Computed values

Crystal & Symmetry & Case & measured & Method & Remark & Result \\
\hline
ordered ZnIn$_{0.5}$Al$_{1.5}$O$_{4}$ & R$\bar{3}$m, No. 166 & - & - & SevenNet-0 (machine-learned potential) & - & average volume per atom 10.6 Å^3/atom \\
YCl3 & - & sheet, -1.5% biaxial strain in its plane & - & DFT (PBE) & - & lowest optical-branch frequency at the BZ center (negative for an imaginary mode) 56.17 cm-1 \\
ordered Ba$_{0.5}$Sr$_{0.5}$ZrO$_{3}$ & P4/mmm, No. 123 & external pressure of 6 GPa & - & DFT-LDA & - & average volume per atom 13.7 Å^3/atom \\
Pt3 Se8 Ti1 & C2/m, No. 12 & - & - & r2SCAN meta-GGA & - & density of states within about 0.4 eV of the Fermi energy 0.256 states/eV per atom \\
Al4 Cu2 Ni3 Pt1 & P3m1, No. 156 & ε$_{biax}$ = -0.5% in the (10$\bar{1}$0) plane & - & PW91 & - & density of states within about 0.2 eV of the Fermi energy 0.520 states/eV per atom; ΔE vs. the undeformed cell 0.469 meV atom⁻¹; average in-plane stress (tensile positive) -1.147 GPa \\
ordered PdNiGe$_{0.5}$Si$_{1.5}$ & Pm, No. 6 & - & - & optB86b-vdW & doubtful: it includes the strain energy of another functional's geometry & heat of formation -0.43 eV atom⁻¹ \\
ordered Zr$_{0.5}$Ti$_{0.5}$Se$_{2}$ & P$\bar{4}$m2, No. 115 & external pressure of 1 GPa & - & DFT (PBEsol) & - & unit-cell edge length a 4.486 Å; unit-cell edge length c 6.481 Å; density ρ 5.794 g/cm3; mean distance to the closest neighbouring atom 2.608 Å; min. Ti–1NN distance 2.577 Å; maximum first-shell Ti–neighbour separation r$_{max}$ 2.577 Å \\
Ir1 Mn1 Ti2 & P4/mmm, No. 123 & - & - & DFT (PBE) & doubtful & density of states within about 0.2 eV of the Fermi energy 0.212 states/eV per atom; mean Fermi speed 3.587 10⁵ m/s \\
Ag5 Eu1 K1 Pd5 & Cmm2, No. 35 & - & - & DFT (PBEsol) & - & average volume per atom 19.2 Å^3/atom \\
NaCl-type ZnSe & - & - & ZnSe (stilleite, F-43m): formation enthalpy -163 kJ/mol & DFT (PBEsol) & - & heat of formation -0.41 eV atom⁻¹ \\
Bi1 Ge1 Sb1 Te4 & C2/m, No. 12 & ε$_{biax}$ = +2% in the (001) plane & - & r2SCAN meta-GGA & doubtful: the average over energy may be far from the value at the Fermi level itself, and can even change the other way & density of states within about 0.4 eV of the Fermi energy 0.401 states/eV per atom \\
Cu3Ti-type Cu$_{3}$Sn & - & - & volume 14.05 Å³/atom (diffraction) & DFT-LDA & - & average volume per atom 13.5 Å^3/atom \\
ordered Sn$_{0.5}$Ge$_{0.5}$O$_{2}$ & Cmmm, No. 65 & - & - & TPSS & without LO-TO splitting & highest phonon wavenumber at q = 0 (without LO–TO splitting) 780 cm-1 \\
As1 O1 Sb1 Zn1 & P4/nmm, No. 129 & - & - & SevenNet-0 (machine-learned potential) & - & heat of formation -0.46 eV atom⁻¹ \\
Nb1 O5 Ta1 & Immm, No. 71 & - & - & AM05 & - & computed smallest direct gap 1.904 eV \\
Ge1 Hf1 O8 Ti1 Zr1 & I$\bar{4}$, No. 82 & ε$_{biax}$ = +2.4% in the (001) plane & - & DFT (PBEsol) & - & computed energy gap 3.05 eV \\
CuPt-ordered Ga$_{0.5}$Al$_{0.5}$As & - & ε$_{biax}$ = +3.6% in the (0001) plane & - & SCAN & - & ΔE vs. the undeformed cell 29.37 meV atom⁻¹; average in-plane stress (tensile positive) 5.427 GPa \\
Nb1 Se4 W1 & P$\bar{6}$m2, No. 187 & ε$_{biax}$ = +3.6% in the (0001) plane, all other strains zero & - & PBE+D3(BJ) & - & computed energy gap 0.00 eV \\
ordered Sn$_{0.2}$Si$_{0.8}$C & P3m1, No. 156 & - & - & DFT (PBEsol) & - & unit-cell edge length a 3.175 Å; unit-cell edge length c 13.07 Å; density ρ 4.238 g/cm3; mean distance to the closest neighbouring atom 1.903 Å; min. Si–1NN distance 1.845 Å; maximum first-shell Si–neighbour separation r$_{max}$ 1.934 Å \\
Ce1 O3 Sr1 & P3m1, No. 156 & ε$_{biax}$ = +0.8% in the (0001) plane & - & DFT (PBE) & - & static k value 30.5 \\
hexagonal CdSe & - & - & shear modulus 15.3 GPa, Young's modulus 42.17 GPa (polycrystal, 295 K, from pulse-echo speeds of sound), C11 74.1 GPa (hexagonal, single crystal, 298 K), C12 45.2 GPa (hexagonal, single crystal, constant electric field), C13 39.3 GPa (single crystal, 298 K), C33 83.55 GPa (hexagonal, single crystal, 298 K) & PET-MAD-S 1.6 (machine-learned potential) & - & VRH shear modulus G 16.19 GPa; E$_{Hill}$ 43.69 GPa; elastic stiffness coefficient c$_{11}$ 71.89 GPa; elastic stiffness coefficient c$_{12}$ 37.94 GPa; elastic stiffness coefficient c$_{13}$ 34.75 GPa; elastic stiffness coefficient c$_{33}$ 75.59 GPa \\
ordered CdS$_{0.5}$Se$_{0.5}$ & P3m1, No. 156 & - & - & PET-MAD-S 1.6 (machine-learned potential) & - & average volume per atom 27.0 Å^3/atom \\
Al2 In1 Sb3 & P3m1, No. 156 & - & - & PET-OMAD-S (machine-learned potential) & - & VRH shear modulus G 25.14 GPa; E$_{Hill}$ 63.88 GPa; elastic stiffness coefficient c$_{11}$ 84.20 GPa; elastic stiffness coefficient c$_{12}$ 27.92 GPa; elastic stiffness coefficient c$_{13}$ 25.20 GPa; elastic stiffness coefficient c$_{33}$ 92.61 GPa \\
B2PN & P-4m2 & -2.4% biaxial strain in the (001) plane & - & HSE06 hybrid DFT & - & computed energy gap 1.39 eV \\
Sb2Te3 & R-3m & at 8 GPa & Sb2Te3 (tetradymite, R-3m) at ambient pressure: band gap 0.3 eV (298 K) & DFT (PBE) & - & computed energy gap 0.00 eV \\
Cs1 Li1 Mo1 O4 & Cm, No. 8 & - & Cs1 Li1 Mo1 O4 (F-43m): optical gap 4.2 eV (single crystal, optical absorption edge) & r2SCAN meta-GGA & - & computed smallest direct gap 4.378 eV \\
Mg6 N2 P1 Sb1 & P4/mmm, No. 123 & - & - & PET-OMat-S (machine-learned potential) & - & elastic stiffness coefficient c$_{44}$ 66.09 GPa \\
Ge2 Pd6 Si1 & P$\bar{6}$2m, No. 189 & P$\bar{6}$2m site ordering, fraction of unlike pairs = 50% & - & DFT (PBEsol) & - & density of states within about 0.4 eV of the Fermi energy 0.244 states/eV per atom \\
Mg2 O3 Zn1 & Pmmm, No. 47 & external pressure of 6 GPa & - & GW (G0W0 from PBE) & - & computed smallest direct gap 4.908 eV \\
Ni2InSn & Fm-3m & - & - & DFT (PBEsol) & - & average volume per atom 15.4 Å^3/atom \\
Nb3 W1 & Pmma, No. 51 & same cell size and shape as WMo$_{3}$ & - & DFT (PBEsol) & - & density of states within about 0.2 eV of the Fermi energy 0.895 states/eV per atom \\
dolomite-type MgCdC2O6 & R-3 & +5.4% shear strain between [1-100] and [0001] & - & DFT (PBE) & - & ΔE vs. the undeformed cell 3.651 meV atom⁻¹; shearing stress 2.010 GPa \\